Computed values

ordered Mg<sub>0.5</sub>Hg<sub>0.5</sub>S [R3m] | rev-vdW-DF2 (remark: without LO-TO splitting) | highest Γ-point phonon frequency: 345 cm^-1
ordered Al<sub>0.8</sub>Ga<sub>0.2</sub>N [R3m], +1.6% (0001) biaxial strain, out-of-plane dimension fixed | PBEsol | mean distance to the closest neighbouring atom: 1.911 Å | shortest Ga–neighbor distance in the first coordination shell: 1.947 Å | distance from gallium to the furthest atom in its first coordination sphere: 1.967 Å
Bi<sub>2</sub>TiFeO<sub>6</sub> [Amm2], (001) plane strained biaxially by -3% | MACE-MPA-0 (machine-learned potential) | ΔE vs. the undeformed cell: 16.18 meV per atom | avg. in-plane stress (+ = tension): -5.361 GPa
Cd5HgSe5Te [P3m1] | HSE06 | calculated lowest direct bandgap: 0.596 eV
Pb<sub>2</sub>HfTiO<sub>6</sub> [I4/m], (001) plane strained biaxially by -2.25% | PBE | lattice parameter a: 5.585 Å | c lattice constant: 8.329 Å | volumetric mass density: 9.418 g/cc | mean distance to the closest neighbouring atom: 2.116 Å | shortest Ti–neighbor distance in the first coordination shell: 1.946 Å | distance from titanium to the furthest atom in its first coordination sphere: 2.042 Å
VInP2I2 [P-6m2] | SCAN (remark: doubtful: it includes the strain energy of another functional's geometry) | E<sub>form</sub>: -0.25 eV per atom
HfW2N3 [P-3m1] | MACE-MPA-0 (machine-learned potential) (remark: doubtful: it relaxed to a cell whose proportions differ from the given one's by over 8%) | Voigt–Reuss–Hill shear modulus: 33.22 GPa | E<sub>VRH</sub>: 94.81 GPa | C<sub>11</sub>: 327.1 GPa | C<sub>12</sub>: 282.1 GPa | C<sub>13</sub>: 146.1 GPa | C<sub>33</sub>: 241.2 GPa
zinc-blende iron mononitride [F-43m], (001) plane strained biaxially by +0.5% | PET-OMat-S (machine-learned potential) | ΔE vs. the undeformed cell: 0.117 meV per atom | avg. in-plane stress (+ = tension): 0.660 GPa
HgZnSTe [Pmm2], +1.6% biaxial strain in the (001) plane, other dimensions held | Stillinger-Weber (force field) (remark: without LO-TO splitting) | highest Γ-point phonon frequency: 406 cm^-1
zinc germanium nitride (ZnGeN<sub>2</sub>) [R3m], +2.25% [11-20]/[1-100] shear strain | PBE0 (remark: doubtful: the step to a band edge, which was taken from another method's bands, may not hold here) | calculated lowest direct bandgap: 0.901 eV; vs measured: unstrained ZnGeN2 (Pna21): band gap = 3.42 eV (powder)
KCuMnS2 [I-4m2] | PBE (remark: doubtful: it includes the strain energy of another functional's geometry) | E<sub>form</sub>: -0.71 eV per atom
magnesium germanium nitride (MgGeN<sub>2</sub>) [P3m1] | LAK | calculated lowest direct bandgap: 0.764 eV; vs measured: MgGeN2 (Pna21): band gap = 4.28 eV (film, optical transmittance)
Pt<sub>3</sub>NiSi<sub>4</sub> [Cmc2<sub>1</sub>] | PBEsol | distance from nickel to the furthest atom in its first coordination sphere: 2.822 Å
BaIn<sub>2</sub>P<sub>2</sub> [P6<sub>3</sub>/mmc] | PBEsol | E<sub>form</sub>: -0.60 eV per atom
cesium tetrachloromercurate (Cs<sub>2</sub>HgCl<sub>4</sub>) [P2<sub>1</sub>], (010) plane strained biaxially by +1.6% | PBEsol+D3(BJ) (remark: doubtful: it relaxed to a cell whose proportions differ from the given one's by over 8%) | V/N: 32.1 A^3/atom; vs measured: unstrained Cs2HgCl4 (Pnma): volume = 35.76 Å³/atom (295 K, diffraction)
WTaSe<sub>2</sub>Te<sub>2</sub> [P3m1], at 2 gigapascals | optB88-vdW | density of electronic states g(E) within roughly 0.2 eV on either side of the Fermi level: 0.509 states/eV per atom
MgCdTi<sub>2</sub>O<sub>6</sub> [R3], under uniaxial strain of +2.4% in the [1-100] direction, other dimensions fixed | SevenNet-l3i5 (machine-learned potential) | ΔE vs. the undeformed cell: 5.469 meV per atom | uniaxial normal stress (compression negative): 6.319 GPa
NaCl-type scandium bismuthide | r2SCAN+rVV10 | density of electronic states g(E) within roughly 0.2 eV on either side of the Fermi level: 0.158 states/eV per atom | mean carrier speed at the Fermi energy: 6.410 10⁵ m/s
ordered Mg<sub>0.375</sub>Cd<sub>0.625</sub>O [Pm] | PBE | calculated lowest direct bandgap: 0.623 eV
L12 LuAl3 [Pm-3m] | rev-vdW-DF2 | V/N: 18.2 A^3/atom
InAl3O6 [Cm] | PBEsol | hole conductivity effective mass (directional harmonic mean): 5.582 m0
YInAlN3 [P3m1] | PBE | effective mass of electrons: 0.43 m0
cuprite-type silver oxide | r2SCAN (remark: doubtful: the gap is so narrow that the bands may be inverted) | effective mass of electrons: 0.52 m0; vs measured: electron mass = 0.7 m_e
ordered Sn<sub>0.75</sub>Ge<sub>0.25</sub>O<sub>2</sub> [C2/m], under uniaxial strain of -4.5% in the [100] direction, other dimensions fixed | rigid-ion Morse (force field) | ΔE vs. the undeformed cell: 24.37 meV per atom | uniaxial normal stress (compression negative): -15.83 GPa